Calculated properties

Within r²SCAN, 9R-BaRuO3 (R-3m) (-2.4% uniaxial strain along [11-20]) is found to have an atomic volume of 13.6 Å³ per atom. Measurements on unstrained BaRuO3 (R-3m) find a volume of 13.78 Å³/atom (diffraction).
Within HSE06, TaTiSi4 (#22) is found to have an atomic volume of 14.1 Å³ per atom.
InLi2Na3O4 (#5) was studied in GGA-PBEsol, where its atomic volume equals 14.1 Å³ per atom.
Within r²SCAN, Au3Si (#194) is found to have an atomic volume of 17.4 Å³ per atom.
Within GGA-PBEsol, Pd7Co (#225) is found to have an atomic volume of 14.2 Å³ per atom.
Within HSEsol, Sn2YCa (#123) is found to have an atomic volume of 26.4 Å³ per atom.
IrAgK2Cl6 (#164) was studied in Hartree-Fock, where its atomic volume equals 33.9 Å³ per atom.
Within LDA, CsIBr2 (#194) is found to have an atomic volume of 54.6 Å³ per atom.